Simulation summary

| Crystal | Symmetry | Case | Theory | Computed bandgap [eV] | experiment |
|---|---|---|---|---|---|
| ordered Mg0.25Zn0.75O (11-20) surface | R-3m | 6.1 Å slab | HSE03 | 1.7 | Mg0.25Zn0.75O (alloy, wurtzite, P63mc): band gap 3.8 eV (film, 300 K, optical absorption) |
| ordered Mg0.25Cd0.75O | Amm2 | - | HSE06 | 1.7 | - |
| D022 Ni3V | - | - | PBE | 0.0 | - |
| IrTe2 | - | (100) film, approximately 10 Å thick | WC | 0.0 | - |